First-principles data

MnPS3 in C2/m by rev-vdW-DF2 → highest spin magnetic moment among all atomic sites 4.156 μ_B [expt.: ordered moment = 4.43 μB (monoclinic layered, antiferromagnetic, for Mn, neutron powder diffraction)]
monoclinic ZrO2 in P21/c, (001) surface, 7.8 Å film by DFT-LDA → surface formation energy 1.76 J m⁻² [expt.: ZrO2 (monoclinic, P21/c): mean surface energy = 2.9 J/m² (surface enthalpy, hydrated surface, averaged over facets, calorimetry on nanoparticles)]
W3TiSi2C6 in No. 157 by rSCAN (remark: doubtful: it includes the strain energy of another functional's geometry) → formation enthalpy 0.22 eV per atom
orthorhombic platinum monosilicide, (010) facet, film 3.6 angstroms in thickness by DFT (PBEsol) → workfunction 5.05 eV [expt.: PtSi (Pnma): work function = 4.97 eV]
PtNi2 in No. 10, (001) facet, film 18.8 angstroms in thickness by vdW-DF-cx (remark: doubtful: it includes the strain energy of another functional's geometry) → surface formation energy 2.14 J m⁻²
CdI2-type magnesium diiodide, two-dimensional structure, number of layers: 3 by HSE06@PBE → valence band maximum below the vacuum level 6.98 eV
SnSi5C6 in No. 156, B-on-C substitution (BC) (site 1 of 6), substitution level 1/18 by HSE06 hybrid DFT (remark: doubtful) → total spin magnetic moment of the cell 0.109 μ_B, highest spin magnetic moment among all atomic sites 0.021 μ_B
CsCu2I3 in Cmcm, Te substituting for I (5-fold site), 1 in 12 by DFT (PBE) → total spin magnetic moment of the cell 1 μ_B, highest spin magnetic moment among all atomic sites 0.158 μ_B
alpha-trisilicon tetranitride, S-on-N substitution (SN) (site 3 of 4), substitution level 1/16 by DFT (PBE) → total spin magnetic moment of the cell 1 μ_B, highest spin magnetic moment among all atomic sites 0.176 μ_B
open-framework elemental silicon (Si24), neutral single vacancy (VSi) (site 2 of 3), 36-atom supercell by PW91 (remark: doubtful: the moment doesn't fit the electron count, so bands are partly filled on this k-mesh) → total spin magnetic moment of the cell 0.744 μ_B, highest spin magnetic moment among all atomic sites 0.138 μ_B
Sc4InN5 in No. 12, O-on-N substitution (ON) (next to 6 Sc), substitution level 1/15 by DFT (PBEsol) → energy of substitution -2.72 eV
TaVO5 in No. 11, (010) facet, film 5.6 angstroms in thickness by rSCAN → electron affinity 4.94 eV